Calculated properties

Formula & Space group & Method & Result & experimental value \\
\hline
Ca$_{4}$GeN$_{4}$ & P2$_{1}$/c, No. 14 & r²SCAN & high-frequency dielectric constant 5.48; frequency of the lowest-lying optic mode at the zone centre 92 cm⁻¹; maximum phonon frequency ω$_{max}$ at Γ (with NAC) 703 cm⁻¹ & - \\
β-zinc pyrophosphate & - & HSE06 & high-frequency dielectric constant 2.92; frequency of the lowest-lying optic mode at the zone centre 65 cm⁻¹; maximum phonon frequency ω$_{max}$ at Γ (with NAC) 1237 cm⁻¹ & - \\
NdTaO4 & P21 & PBEsol & high-frequency dielectric constant 5.11; frequency of the lowest-lying optic mode at the zone centre 61 cm⁻¹; maximum phonon frequency ω$_{max}$ at Γ (with NAC) 874 cm⁻¹; mean polar phonon frequency 151 cm⁻¹ & NdTaO4 (M-type fergusonite, I2/a, C2/c): electronic permittivity = 4.57 (ceramic, 300 K, infrared reflectivity fit) \\
niobium oxide diiodide & C2, No. 5 & r²SCAN & high-frequency dielectric constant 6.85 & - \\
boron nitride & Immm, No. 71 & r²SCAN & high-frequency dielectric constant 4.34 & BN (cubic, F-43m): electronic permittivity = 4.5 (300 K) \\
orthorhombic sodium tetrafluoroborate & - & PBEsol & high-frequency dielectric constant 1.78; frequency of the lowest-lying optic mode at the zone centre 42 cm⁻¹; maximum phonon frequency ω$_{max}$ at Γ (with NAC) 1157 cm⁻¹; Na vibrational wavenumber (in phase with its own images) 157 cm⁻¹ & - \\
LiAuSe & Fddd, No. 70 & r²SCAN & high-frequency dielectric constant 6.57 & - \\
YInP$_{2}$Se$_{6}$ & P2$_{1}$, No. 4 & r²SCAN & high-frequency dielectric constant 7.85; frequency of the lowest-lying optic mode at the zone centre 37 cm⁻¹; maximum phonon frequency ω$_{max}$ at Γ (with NAC) 502 cm⁻¹ & - \\
Na$_{4}$BN$_{2}$(N$_{3}$) & P2/m, No. 10 & r²SCAN & high-frequency dielectric constant 2.88; wavenumber of the softest optical phonon 107 cm⁻¹; maximum phonon frequency ω$_{max}$ at Γ (with NAC) 2194 cm⁻¹; 1/ε$_{∞}$ − 1/ε_0 0.207 & - \\
KLuInF$_{7}$ & Amm2, No. 38 & r²SCAN & high-frequency dielectric constant 2.16; frequency of the lowest-lying optic mode at the zone centre 56 cm⁻¹; maximum phonon frequency ω$_{max}$ at Γ (with NAC) 579 cm⁻¹ & - \\
CuInGeS$_{4}$ & I$\bar{4}$, No. 82 & r²SCAN & high-frequency dielectric constant 7.12 & - \\
YBiNb$_{2}$O$_{8}$ & C2, No. 5 & r²SCAN & high-frequency dielectric constant 5.27; frequency of the lowest-lying optic mode at the zone centre 88 cm⁻¹; maximum phonon frequency ω$_{max}$ at Γ (with NAC) 821 cm⁻¹; mean polar phonon frequency 131 cm⁻¹ & - \\
zinc germanate & I$\bar{4}$2m, No. 121 & r²SCAN & high-frequency dielectric constant 3.35; frequency of the lowest-lying optic mode at the zone centre 139 cm⁻¹; maximum phonon frequency ω$_{max}$ at Γ (with NAC) 804 cm⁻¹; mean polar phonon frequency 264 cm⁻¹ & - \\
La$_{2}$GeI$_{2}$ & R$\bar{3}$m, No. 166 & r²SCAN & high-frequency dielectric constant 10.17 & - \\
BiSeCl & Pnma & r²SCAN & high-frequency dielectric constant 6.64 & - \\
monoclinic copper germanium sulfide & Cc, No. 9 & r²SCAN & high-frequency dielectric constant 11.50; frequency of the lowest-lying optic mode at the zone centre 68 cm⁻¹; maximum phonon frequency ω$_{max}$ at Γ (with NAC) 408 cm⁻¹ & - \\